formula & symmetry & system & functional & volume [Å^3/atom] & observed \\
\hline
CuRuTi & #107 & - & AM05 & 13.5 & - \\
AgAlAu & #42 & - & PET-OMat-S (machine-learned potential) & 16.8 & - \\
trigonal Ba2EuSb2 & P-3m1 & - & MACE-MPA-0 (machine-learned potential) & 42.3 & - \\
AgBr$_{6}$Cs$_{2}$Cu & #139 & +2% biaxial strain in the (001) plane & PET-MAD-S 1.6+D3(BJ) (machine-learned potential) & 31.8 & - \\
Ga2Al3O8 & C2/m & -1.5% uniaxial strain along [100] & MACE-MPA-0 (machine-learned potential) & 10.1 & - \\
ZnTe (zinc telluride) & #186 & -1% biaxial strain in the (0001) plane & bond-order (force field) & 27.1 & unstrained ZnTe (F-43m): volume = 28.08 Å³/atom (diffraction) \\
Y2Si2O7 & Fd-3m & -1% uniaxial strain along [110] & DFT (r2SCAN) & 10.1 & unstrained Y2Si2O7 (C2/m): volume = 12.91 Å³/atom (100 K, diffraction) \\
C$_{2}$H$_{9}$N$_{4}$O$_{4}$As & #9 & - & r²SCAN+D3(BJ)-ATM & 9.1 & - \\